| Formula | Symmetry | System | Method | Remark | Result | experiment |
|---|---|---|---|---|---|---|
| WH2 | P63mc, No. 186 | - | DFT-r2SCAN | - | rigidity modulus 108 GPa; Young's modulus E 282 GPa | - |
| RbCuTeSe3 | P212121 | temperature: 300 | Boltzmann equation in PET-MAD, on a structure that the potential relaxed and DFT didn't | - | avg. phonon linewidth/frequency (300 K, BTE, ML potential) 10.19 % | - |
| Be4TeSe3 | I-42m, No. 121 | - | r2SCAN+rVV10 | - | ρ 4.54 g/cc; decomposition energy (negative if stable) 27 meV atom⁻¹; cohesive energy per atom 4.07 eV per atom | - |
| La3Ni | Pnma, No. 62 | - | DFT-PBEsol | - | volume per atom 28.2 Å³ per atom | - |
| Ca3WO6(111) surface | P21/c, No. 14 | - | DFT-r2SCAN | - | surface energy σ 1.20 J/m² | - |
| MgAlSiAs3 | C2221, No. 20 | - | evGW0 from r2SCAN | - | lowest direct quasiparticle bandgap at the evGW₀ level 2.48 eV | - |
| ZnTiMoO6 | R3, No. 146 | - | r2SCANh | - | ε(0) 23.4 | - |
| CaHg2Sb2 | I41/amd, No. 141 | - | DFT-r2SCAN | - | calculated band-gap energy 0.43 eV | - |
| fluorite-type PbO2 | - | - | DFT-HSE06 | - | formation energy from the elements -0.57 eV per atom | PbO2 (tetragonal, P42/mnm): formation enthalpy -0.957 eV/atom |
| rutile MoO2 | P42/mnm | - | r2SCAN+U | - | ρ 6.13 g/cc; density of states at the Fermi level 0.096 per eV per atom | MoO2 (P21/c): density 6.534 g/cm³ |
| Ca2AsF3 | P2221 | - | DFT-r2SCAN | - | formation energy from the elements -3.35 eV per atom | - |
| CsTi4Ge2Si2Te4 | C222 | - | DFT-r2SCAN | - | magnetization M 0.00 Bohr magnetons per atom | - |
| KPrCd2S4 | P-3m1, No. 164 | carriers: electrons | PBEsol, with the gap widened to HSE06's | 4f levels left out | high-frequency dielectric constant with the band gap corrected to the HSE06 value 4.9; static permittivity εs (HSE06-corrected band gap) 12.2 | - |
| layered perovskite Sr2VO4 | - | - | SCAN | - | formation energy from the elements -3.06 eV per atom | - |
| CaCu4Si3 | P4/mmm, No. 123 | - | DFT-r2SCAN | - | charge-current spin polarization Pj (majority spin positive) 0.00 %; lowest intraband plasma frequency over all polarization directions 5.29 eV; free-carrier plasma frequency along the direction where it is highest 6.29 eV; resistivity–MFP product 11.1 10⁻¹⁶ Ω m²; ρλ figure of merit along the optimum axis 10.3 10⁻¹⁶ Ω m²; (ρλ)_max (worst axis) 13.4 10⁻¹⁶ Ω m² | - |
| Mg3NiO4 | Pm-3m, No. 221 | temperature: 300 | r2SCAN+U | - | relative weight of four-phonon processes in the scattering of heat-conducting phonons at room temperature (r2SCAN+U Boltzmann transport) 6.0 %; Λ50 (r2SCAN+U phonon BTE, 300 K) 204.6 nm; increase in κL for isotopically pure versus natural material at room temperature in r2SCAN+U 5.7 % | - |
| KZnGa3P4 | R3m, No. 160 | temperature: 300 | Boltzmann equation in PET-MAD, on a structure that the potential relaxed and DFT didn't | - | relative weight of the Wigner coherence term in κ_lat at room temperature (BTE with an ML interatomic potential) 1.20 %; four-phonon scattering fraction for heat-carrying phonons at room temperature (BTE, MLIP) 17.1 %; phonon MFP at 50% of cumulative κL at room temperature from the Boltzmann transport equation with an MLIP 30.6 nm; lattice thermal conductivity along the a axis at room temperature from the Boltzmann transport equation with a machine learning interatomic potential 11.18 W/(m K); κL along b at room temperature (BTE, MLIP) 11.18 W/(m K); c-axis lattice thermal conductivity at room temperature from the Boltzmann transport equation with a machine-learned potential 1.71 W/(m K) | - |
| Y3Se4 | C2/m, No. 12 | - | r2SCAN+rVV10, from the Fermi surface | - | ⟨ħω_p⟩ 3.22 eV | - |
| CsReO4 | P21/c, No. 14 | - | PBE0 | - | calculated band-gap energy 7.08 eV | - |
| NaLi7Cu4Pb2Sn2 | P-42m, No. 111 | - | DFT-r2SCAN | - | formation energy from the elements -0.24 eV per atom | - |
| Cu3VTeS3 | R3m, No. 160 | - | r2SCAN+rVV10 | - | calculated band-gap energy 0.93 eV | - |
| ZnBe3Se4 | P-43m, No. 215 | - | DFT-HSE06 | - | calculated lowest direct bandgap 3.56 eV | - |
| Cs2YAlO4 | Pca21, No. 29 | - | DFT-r2SCAN | - | ρ 4.60 g/cc; decomposition energy (negative if stable) 53 meV atom⁻¹; cohesive energy per atom 5.33 eV per atom | - |
| HgV2O6 | Cmce | - | r2SCAN+D4 | - | calculated band-gap energy 2.51 eV | - |
| MgZn2As2 | P-3m1, No. 164 | temperature: 300 | Boltzmann equation in r2SCAN | - | average lattice thermal conductivity at room temperature from the Boltzmann transport equation with r2SCAN 2.43 W/(m K); lattice thermal conductivity along the least conductive direction at room temperature (BTE, r2SCAN) 1.80 W/(m K); lattice thermal conductivity anisotropy ratio κ_max/κ_min at room temperature (BTE, r2SCAN) 1.53; mean fractional phonon linewidth at room temperature from r²SCAN Boltzmann transport calculations 5.76 %; wave-like tunneling fraction of the lattice thermal conductivity at room temperature from the Boltzmann transport equation with r2SCAN 11.69 % | - |
| LaCuAsO | P4/nmm, No. 129 | - | DFT-r2SCAN | - | incompressibility 84 GPa | - |
| Au2In3(0001) surface | P-3m1, No. 164 | - | DFT-r2SCAN | - | E_vac − EF 4.09 eV | - |
| Zn2AsI | I-42d, No. 122 | - | HSE06+D3 | - | formation energy from the elements -0.35 eV per atom | - |
| In3O4 | Fd-3m, No. 227 | - | r2SCAN+rVV10 | - | transparency bandwidth above the lowest plasmon energy 0.00 eV; hyperbolic bandwidth 0.00 eV; C* 41; CIE L* 36; colour coordinate a* 31; CIE b* 27 | - |
| SmPN2 | Pmmn, No. 59 | - | DFT-r2SCAN | - | formation energy from the elements -1.15 eV per atom | - |
| Zr3C2Br2 | P-3m1, No. 164 | - | DFT-r2SCAN | - | hyperbolic bandwidth 0.00 eV; C* 12; CIE L* 52; colour coordinate a* 9; CIE b* -8; lowest plasma energy Ep over electric-field directions 0.08 eV | - |
| LiAsO3 | R3c, No. 161 | - | DFT-r2SCAN | - | volume per atom 8.6 Å³ per atom | LiAsO3 (R-3): volume 9.48 Å³/atom (diffraction) |